First-principles data

With r2SCAN, we obtain for HfSe in P-6m2 a lattice constant a of 3.515 Å, a lattice constant c of 3.614 Å, a density of 11.06 g/cm³, a mean distance to the nearest neighbour of 2.717 Å and a shortest distance from Hf to another atom of 2.717 Å.

With r2SCAN, we obtain for Zr$_6$AuSn in Pm-3 a lattice constant a of 5.564 Å, a density of 8.322 g/cm³, a mean distance to the nearest neighbour of 2.819 Å and a mean distance from Zr to its 14 nearest neighbours of 3.233 Å.

With PBEsol, we obtain for SiGe2S6 in Fdd2 a lattice constant a of 11.04 Å, a lattice constant b of 22.06 Å, a lattice constant c of 7.958 Å, a density of 2.507 g/cm³ and a mean distance to the nearest neighbour of 2.180 Å.

Calculations on SbI$_3$Br$_2$Cl$_6$ in P-1 (at 3 GPa) with r2SCAN+D3(BJ) yield a lattice constant a of 6.782 Å, a lattice constant b of 6.741 Å, a lattice constant c of 7.458 Å, a density of 4.354 g/cm³, a mean distance to the nearest neighbour of 2.460 Å and a shortest distance from Br to its first shell of neighbours of 2.491 Å.

Calculations on Ta2Nb2AsN3 in Pmm2 (+0.8% biaxial strain in the (001) plane) with r2SCAN yield a lattice constant a of 3.008 Å, a lattice constant b of 3.056 Å, a lattice constant c of 10.92 Å, a density of 11.00 g/cm³, a mean distance to the nearest neighbour of 2.310 Å and a shortest distance from N to its first shell of neighbours of 2.275 Å.

Calculations on Mo$_2$Co$_3$Ni in P-6m2 with r2SCAN yield a lattice constant a of 2.635 Å, a lattice constant c of 12.46 Å, a density of 9.475 g/cm³ and a mean distance to the nearest neighbour of 2.549 Å.

Calculations on TiCrC$_2$ in R3m with r2SCAN yield a lattice constant a of 2.916 Å, a lattice constant c of 15.00 Å, a density of 5.586 g/cm³ and a mean distance to the nearest neighbour of 2.051 Å.

With HSE06, we obtain for In3GaP4 in Pmm2 a lattice constant a of 4.089 Å, a lattice constant b of 8.193 Å, a lattice constant c of 5.798 Å, a density of 4.600 g/cm³, a mean distance to the nearest neighbour of 2.464 Å and a mean distance from P to its 4 nearest neighbours of 2.509 Å.

Calculations on Ti$_3$O in Cmmm with r2SCAN yield a lattice constant a of 4.446 Å, a lattice constant b of 8.256 Å, a lattice constant c of 2.909 Å, a density of 4.963 g/cm³ and a mean distance to the nearest neighbour of 2.086 Å.

Calculations on NiAuPb2 in P-3m1 with r2SCAN yield a lattice constant a of 4.361 Å, a lattice constant c of 5.307 Å, a density of 12.73 g/cm³, a mean distance to the nearest neighbour of 2.708 Å, a shortest distance from Pb to its first shell of neighbours of 2.762 Å and a longest distance from Pb to its first shell of neighbours of 2.940 Å.

Calculations on MgAl$_2$GeN$_4$ in Pm with r2SCAN yield a lattice constant a of 5.071 Å, a lattice constant b of 3.131 Å, a lattice constant c of 5.568 Å, a density of 3.887 g/cm³, a mean distance to the nearest neighbour of 1.868 Å and a β of the conventional cell of 90.04 °.

Measurements on VB2 (P6/mmm) find a = 3.006, c = 3.056 Å and a density of 5.1 g/cm³ (hexagonal, X-ray). With r2SCAN, we obtain for AlB2-type VB$_2$ a lattice constant a of 2.986 Å, a lattice constant c of 3.013 Å, a density of 5.181 g/cm³, a mean distance to the nearest neighbour of 1.912 Å and a mean distance from V to its 12 nearest neighbours of 2.289 Å.

Experiment gives Au4Al (cubic) a density of 16.38 g/cm³ (X-ray density from lattice constant). Calculations on Au$_4$Al in I4/m with PBEsol yield a lattice constant a of 7.272 Å, a lattice constant c of 3.125 Å, a density of 16.37 g/cm³, a mean distance to the nearest neighbour of 2.633 Å and a mean distance from Au to its 12 nearest neighbours of 2.907 Å.

Calculations on GeSiC$_2$ in P-4m2 (+2% biaxial strain in the (001) plane) with r2SCAN yield a lattice constant a of 3.220 Å, a lattice constant c of 4.397 Å, a density of 4.545 g/cm³, a mean distance to the nearest neighbour of 1.932 Å, a shortest distance from Ge to its first shell of neighbours of 1.986 Å and a longest distance from Ge to its first shell of neighbours of 1.986 Å.

In experiments on ZrS (P4/nmm), a = 3.55, c = 6.31 Å (tetragonal). With r2SCAN, we obtain for ZrS in P4/nmm a lattice constant a of 3.600 Å, a lattice constant c of 5.555 Å, a density of 5.687 g/cm³, a mean distance to the nearest neighbour of 2.622 Å, a shortest distance from Zr to its first shell of neighbours of 2.622 Å and a longest distance from Zr to its first shell of neighbours of 2.866 Å.

With r2SCAN, we obtain for AlSc$_2$In in Cmcm (remark: doubtful: two programs disagree under PBEsol) a lattice constant a of 6.629 Å.

Calculations on InAlAsSb in P222$_1$ with r2SCAN yield a lattice constant a of 6.124 Å, a lattice constant b of 6.133 Å, a lattice constant c of 6.116 Å, a density of 4.894 g/cm³ and a mean distance to the nearest neighbour of 2.589 Å.

With r2SCAN, we obtain for Cd3Zn2Te5 in R3m a lattice constant a of 4.502 Å, a lattice constant c of 55.58 Å, a density of 5.647 g/cm³ and a mean distance to the nearest neighbour of 2.734 Å.

Calculations on Ni$_6$In$_5$Sn in R32 with r2SCAN yield a lattice constant a of 6.884 Å, a lattice constant c of 15.14 Å, a density of 8.379 g/cm³, a mean distance to the nearest neighbour of 2.559 Å, a shortest distance from Sn to its first shell of neighbours of 2.583 Å and a longest distance from Sn to its first shell of neighbours of 2.583 Å.

With r2SCAN, we obtain for Rh$_3$Sn in I4/mmm a lattice constant a of 3.989 Å, a lattice constant c of 7.593 Å, a density of 11.75 g/cm³, a mean distance to the nearest neighbour of 2.753 Å, a shortest distance from Sn to its first shell of neighbours of 2.753 Å and a longest distance from Sn to its first shell of neighbours of 2.821 Å.

Experimentally, Mg2C3 (C2/m) has a = 4.831, b = 4.7 Å (synchrotron powder X-ray diffraction, on the paper's own axes) and a density of 2.58 g/cm³ (β, monoclinic). Calculations on Mg$_2$C$_3$ in C2/m with r2SCAN yield a lattice constant a of 4.763 Å, a lattice constant b of 4.669 Å, a lattice constant c of 5.008 Å, a density of 2.604 g/cm³, a mean distance to the nearest neighbour of 1.687 Å and a β of the conventional cell of 104.2 °.

With PBEsol, we obtain for TaVIr$_6$Al$_4$ in I4/mmm (+2.4% uniaxial strain along [001]) a lattice constant a of 4.043 Å, a lattice constant c of 20.41 Å, a density of 14.87 g/cm³, a mean distance to the nearest neighbour of 2.615 Å, a shortest distance from Al to its first shell of neighbours of 2.589 Å and a longest distance from Al to its first shell of neighbours of 2.595 Å.

Calculations on Co$_2$Ni$_3$Ag in P4/mmm with r2SCAN yield a lattice constant a of 2.572 Å, a lattice constant c of 10.67 Å, a density of 9.455 g/cm³, a mean distance to the nearest neighbour of 2.451 Å, a shortest distance from Ni to its first shell of neighbours of 2.414 Å and a longest distance from Ni to its first shell of neighbours of 2.747 Å.

With r2SCAN, we obtain for Ta$_2$Co$_3$Cu in R-3m a lattice constant a of 4.784 Å, a lattice constant c of 11.42 Å, a density of 13.25 g/cm³, a mean distance to the nearest neighbour of 2.480 Å, a shortest distance from Co to its first shell of neighbours of 2.352 Å and a longest distance from Co to its first shell of neighbours of 2.392 Å.